According to r²SCAN, Ti₂CSb [P6₃/mmc, #194] (remark: metallic, and in good metals electrons carry most of the heat) has a ratio of bulk modulus to shear modulus of 2.72, a speed of longitudinal sound waves of 5.84 km s⁻¹, a transverse acoustic velocity of 2.90 km s⁻¹, an average speed of sound of 3.25 km s⁻¹, a Debye temperature TD of 393 K and a κ_min of 1.1 W m⁻¹ K⁻¹.

At the r²SCAN level, Ni₆Ge₂B [P6̄2m, #189] (remark: metallic, and in good metals electrons carry most of the heat) shows a ratio of bulk modulus to shear modulus of 2.77, a speed of longitudinal sound waves of 5.93 km s⁻¹, a transverse acoustic velocity of 2.93 km s⁻¹, an average speed of sound of 3.29 km s⁻¹, a Debye temperature TD of 445 K and a κ_min of 1.4 W m⁻¹ K⁻¹.

At the r²SCAN level, Fe₂Rh [I4/mmm, #139] (remark: metallic, and in good metals electrons carry most of the heat) shows a ratio of bulk modulus to shear modulus of 2.19, a speed of longitudinal sound waves of 5.92 km s⁻¹, a transverse acoustic velocity of 3.15 km s⁻¹, an average speed of sound of 3.52 km s⁻¹, a Debye temperature TD of 448 K and a κ_min of 1.2 W m⁻¹ K⁻¹.

According to r²SCAN, Mg₂Zn₂Ga [Immm, #71] (remark: metallic, and in good metals electrons carry most of the heat) has a ratio of bulk modulus to shear modulus of 1.98, a speed of longitudinal sound waves of 4.78 km s⁻¹, a transverse acoustic velocity of 2.62 km s⁻¹, an average speed of sound of 2.92 km s⁻¹, a Debye temperature TD of 333 K and a κ_min of 0.82 W m⁻¹ K⁻¹.

According to r²SCAN, Mg₉InAl₂ [P4/mmm, #123] (remark: metallic, and in good metals electrons carry most of the heat) has a ratio of bulk modulus to shear modulus of 1.78, a speed of longitudinal sound waves of 5.71 km s⁻¹, a transverse acoustic velocity of 3.23 km s⁻¹, an average speed of sound of 3.60 km s⁻¹, a Debye temperature TD of 387 K and a κ_min of 0.88 W m⁻¹ K⁻¹.

According to r2SCAN+rVV10, CuAl₅Te₈ [C2, #5] has a ratio of bulk modulus to shear modulus of 1.68, a speed of longitudinal sound waves of 3.76 km s⁻¹, a transverse acoustic velocity of 2.17 km s⁻¹, an average speed of sound of 2.41 km s⁻¹, a Debye temperature TD of 230 K and a κ_min of 0.47 W m⁻¹ K⁻¹.

At the r²SCAN level, KYHP3O10 [P-1] shows a ratio of bulk modulus to shear modulus of 1.58, a speed of longitudinal sound waves of 5.19 km s⁻¹, a transverse acoustic velocity of 3.04 km s⁻¹, an average speed of sound of 3.37 km s⁻¹, a Debye temperature TD of 429 K and a κ_min of 1.1 W m⁻¹ K⁻¹.

At the r2SCAN+U level, Sr₆Fe₅O₁₅ [P1, #1] shows a ratio of bulk modulus to shear modulus of 1.92, a speed of longitudinal sound waves of 5.74 km s⁻¹, a transverse acoustic velocity of 3.18 km s⁻¹, an average speed of sound of 3.54 km s⁻¹, a Debye temperature TD of 445 K and a κ_min of 1.2 W m⁻¹ K⁻¹.

According to r2SCAN+rVV10, RbTbS₂ [R3̄m, #166] has a ratio of bulk modulus to shear modulus of 1.61, a speed of longitudinal sound waves of 4.36 km s⁻¹, a transverse acoustic velocity of 2.54 km s⁻¹, an average speed of sound of 2.82 km s⁻¹, a Debye temperature TD of 279 K and a κ_min of 0.58 W m⁻¹ K⁻¹.

At the r2SCAN+rVV10 level, (H₅O₂)(BF₄) [P2₁/c, #14] shows a ratio of bulk modulus to shear modulus of 2.14, a speed of longitudinal sound waves of 4.12 km s⁻¹, a transverse acoustic velocity of 2.21 km s⁻¹, an average speed of sound of 2.47 km s⁻¹, a Debye temperature TD of 357 K and a κ_min of 1.1 W m⁻¹ K⁻¹.

According to r²SCAN, Sc2MnNi3 [P63/mmc] (remark: metallic, and in good metals electrons carry most of the heat) has a ratio of bulk modulus to shear modulus of 2.01, a speed of longitudinal sound waves of 5.87 km s⁻¹, a transverse acoustic velocity of 3.21 km s⁻¹, an average speed of sound of 3.58 km s⁻¹, a Debye temperature TD of 440 K and a κ_min of 1.2 W m⁻¹ K⁻¹.

According to r²SCAN, MgPd₂CuGa₂ [P3̄m1, #164] (remark: metallic, and in good metals electrons carry most of the heat) has a ratio of bulk modulus to shear modulus of 2.58, a speed of longitudinal sound waves of 4.02 km s⁻¹, a transverse acoustic velocity of 2.03 km s⁻¹, an average speed of sound of 2.28 km s⁻¹, a Debye temperature TD of 278 K and a κ_min of 0.76 W m⁻¹ K⁻¹.

At the r2SCAN+rVV10 level, DyZrSb [I4/mmm] (remark: metallic, and in good metals electrons carry most of the heat) shows a ratio of bulk modulus to shear modulus of 1.79, a speed of longitudinal sound waves of 4.19 km s⁻¹, a transverse acoustic velocity of 2.37 km s⁻¹, an average speed of sound of 2.64 km s⁻¹, a Debye temperature TD of 269 K and a κ_min of 0.58 W m⁻¹ K⁻¹.

At the r2SCAN+U level, MgFeSiO4 [Pnma] shows a ratio of bulk modulus to shear modulus of 1.98, a speed of longitudinal sound waves of 7.68 km s⁻¹, a transverse acoustic velocity of 4.22 km s⁻¹, an average speed of sound of 4.70 km s⁻¹, a Debye temperature TD of 637 K and a κ_min of 1.9 W m⁻¹ K⁻¹. When it is measured, the longitudinal speed of sound is 7.66 km/s (olivine structure, polycrystal, bulk density 3.82 g/cm3), the transverse speed of sound is 4.36 km/s (olivine structure, polycrystal, bulk density 3.82 g/cm3) and the Debye temperature is 800 K (olivine (α), 350 to 700 K, calorimetric, mean over 350-700 K, from heat capacity).

According to r²SCAN, Cr₄Ni₁₅Ga [P4/mmm, #123] (remark: metallic, and in good metals electrons carry most of the heat) has a ratio of bulk modulus to shear modulus of 2.07, a speed of longitudinal sound waves of 6.06 km s⁻¹, a transverse acoustic velocity of 3.29 km s⁻¹, an average speed of sound of 3.67 km s⁻¹, a Debye temperature TD of 491 K and a κ_min of 1.4 W m⁻¹ K⁻¹.

At the r2SCAN+U level, Ba4YFe3O12 [P-1] shows a ratio of bulk modulus to shear modulus of 3.39, a speed of longitudinal sound waves of 5.09 km s⁻¹, a transverse acoustic velocity of 2.34 km s⁻¹, an average speed of sound of 2.64 km s⁻¹, a Debye temperature TD of 324 K and a κ_min of 0.93 W m⁻¹ K⁻¹.

According to r²SCAN, ThRhAl [P6̄2m, #189] (remark: metallic, and in good metals electrons carry most of the heat) has a ratio of bulk modulus to shear modulus of 2.81, a speed of longitudinal sound waves of 4.33 km s⁻¹, a transverse acoustic velocity of 2.13 km s⁻¹, an average speed of sound of 2.39 km s⁻¹, a Debye temperature TD of 260 K and a κ_min of 0.64 W m⁻¹ K⁻¹.

According to r²SCAN, La₂Ti₃O₉ [P2₁, #4] has a ratio of bulk modulus to shear modulus of 2.83, a speed of longitudinal sound waves of 5.11 km s⁻¹, a transverse acoustic velocity of 2.50 km s⁻¹, an average speed of sound of 2.81 km s⁻¹, a Debye temperature TD of 346 K and a κ_min of 0.96 W m⁻¹ K⁻¹.

According to r2SCAN+rVV10, MgSb₂F₁₂ [C2, #5] has a ratio of bulk modulus to shear modulus of 1.49, a speed of longitudinal sound waves of 3.48 km s⁻¹, a transverse acoustic velocity of 2.08 km s⁻¹, an average speed of sound of 2.30 km s⁻¹, a Debye temperature TD of 294 K and a κ_min of 0.78 W m⁻¹ K⁻¹.

At the r²SCAN level, pseudo-hollandite TlCr₅Se₈ shows a ratio of bulk modulus to shear modulus of 1.76, a speed of longitudinal sound waves of 3.95 km s⁻¹, a transverse acoustic velocity of 2.25 km s⁻¹, an average speed of sound of 2.50 km s⁻¹, a Debye temperature TD of 266 K and a κ_min of 0.60 W m⁻¹ K⁻¹.

According to r²SCAN, La₂PtAl₆Si₄ [R3̄m, #166] (remark: metallic, and in good metals electrons carry most of the heat) has a ratio of bulk modulus to shear modulus of 1.74, a speed of longitudinal sound waves of 5.80 km s⁻¹, a transverse acoustic velocity of 3.31 km s⁻¹, an average speed of sound of 3.68 km s⁻¹, a Debye temperature TD of 398 K and a κ_min of 0.92 W m⁻¹ K⁻¹.

According to r²SCAN, Hf₃Pd₄P₃ [Pnma, #62] (remark: metallic, and in good metals electrons carry most of the heat) has a ratio of bulk modulus to shear modulus of 2.51, a speed of longitudinal sound waves of 5.00 km s⁻¹, a transverse acoustic velocity of 2.55 km s⁻¹, an average speed of sound of 2.86 km s⁻¹, a Debye temperature TD of 341 K and a κ_min of 0.90 W m⁻¹ K⁻¹.

According to r²SCAN, Co₄PdAl₅ [P4/mmm, #123] (remark: metallic, and in good metals electrons carry most of the heat) has a ratio of bulk modulus to shear modulus of 1.64, a speed of longitudinal sound waves of 6.96 km s⁻¹, a transverse acoustic velocity of 4.04 km s⁻¹, an average speed of sound of 4.48 km s⁻¹, a Debye temperature TD of 583 K and a κ_min of 1.6 W m⁻¹ K⁻¹.

At the r²SCAN level, Cr₃Ga₄ [C2/m, #12] (remark: metallic, and in good metals electrons carry most of the heat) shows a ratio of bulk modulus to shear modulus of 1.29, a speed of longitudinal sound waves of 4.78 km s⁻¹, a transverse acoustic velocity of 2.95 km s⁻¹, an average speed of sound of 3.25 km s⁻¹, a Debye temperature TD of 388 K and a κ_min of 0.96 W m⁻¹ K⁻¹.

At the r2SCAN+rVV10 level, CrGeTe3 [R-3] shows a ratio of bulk modulus to shear modulus of 1.61, a speed of longitudinal sound waves of 3.06 km s⁻¹, a transverse acoustic velocity of 1.78 km s⁻¹, an average speed of sound of 1.98 km s⁻¹, a Debye temperature TD of 193 K and a κ_min of 0.40 W m⁻¹ K⁻¹. Experiment gives CrGeTe3 (R-3) a longitudinal speed of sound of 2.722 km/s (polycrystal), a transverse speed of sound of 1.783 km/s (polycrystal), a mean speed of sound of 1.985 km/s (polycrystal, Debye average of longitudinal and transverse speeds) and a Debye temperature of 198 K (layered rhombohedral, single crystal, calorimetric, specific heat).

According to r²SCAN, Sc4Ag2ZnIn [R-3m] (remark: metallic, and in good metals electrons carry most of the heat) has a ratio of bulk modulus to shear modulus of 2.48, a speed of longitudinal sound waves of 4.64 km s⁻¹, a transverse acoustic velocity of 2.38 km s⁻¹, an average speed of sound of 2.66 km s⁻¹, a Debye temperature TD of 291 K and a κ_min of 0.70 W m⁻¹ K⁻¹.

According to r2SCAN+rVV10, KAs [P212121] has a ratio of bulk modulus to shear modulus of 2.13, a speed of longitudinal sound waves of 3.25 km s⁻¹, a transverse acoustic velocity of 1.75 km s⁻¹, an average speed of sound of 1.95 km s⁻¹, a Debye temperature TD of 186 K and a κ_min of 0.38 W m⁻¹ K⁻¹.

At the r²SCAN level, K₂PtH₄ [P4₂/mnm, #136] shows a ratio of bulk modulus to shear modulus of 2.02, a speed of longitudinal sound waves of 2.85 km s⁻¹, a transverse acoustic velocity of 1.56 km s⁻¹, an average speed of sound of 1.74 km s⁻¹, a Debye temperature TD of 197 K and a κ_min of 0.48 W m⁻¹ K⁻¹.

At the r²SCAN level, ZrPt₂Zn₃ [P6/mmm, #191] (remark: metallic, and in good metals electrons carry most of the heat) shows a ratio of bulk modulus to shear modulus of 2.53, a speed of longitudinal sound waves of 4.66 km s⁻¹, a transverse acoustic velocity of 2.37 km s⁻¹, an average speed of sound of 2.66 km s⁻¹, a Debye temperature TD of 314 K and a κ_min of 0.82 W m⁻¹ K⁻¹.

At the r²SCAN level, Hf₃SiN [Cmcm, #63] (remark: metallic, and in good metals electrons carry most of the heat) shows a ratio of bulk modulus to shear modulus of 1.68, a speed of longitudinal sound waves of 5.24 km s⁻¹, a transverse acoustic velocity of 3.02 km s⁻¹, an average speed of sound of 3.35 km s⁻¹, a Debye temperature TD of 398 K and a κ_min of 1.0 W m⁻¹ K⁻¹.

At the r²SCAN level, RbCd(CO₃)F [P6̄c2, #188] shows a ratio of bulk modulus to shear modulus of 2.54, a speed of longitudinal sound waves of 4.15 km s⁻¹, a transverse acoustic velocity of 2.11 km s⁻¹, an average speed of sound of 2.37 km s⁻¹, a Debye temperature TD of 284 K and a κ_min of 0.76 W m⁻¹ K⁻¹.

At the r²SCAN level, La₃Mn₂N₆ [I4/mmm, #139] (remark: metallic, and in good metals electrons carry most of the heat) shows a ratio of bulk modulus to shear modulus of 2.06, a speed of longitudinal sound waves of 6.25 km s⁻¹, a transverse acoustic velocity of 3.39 km s⁻¹, an average speed of sound of 3.78 km s⁻¹, a Debye temperature TD of 471 K and a κ_min of 1.3 W m⁻¹ K⁻¹.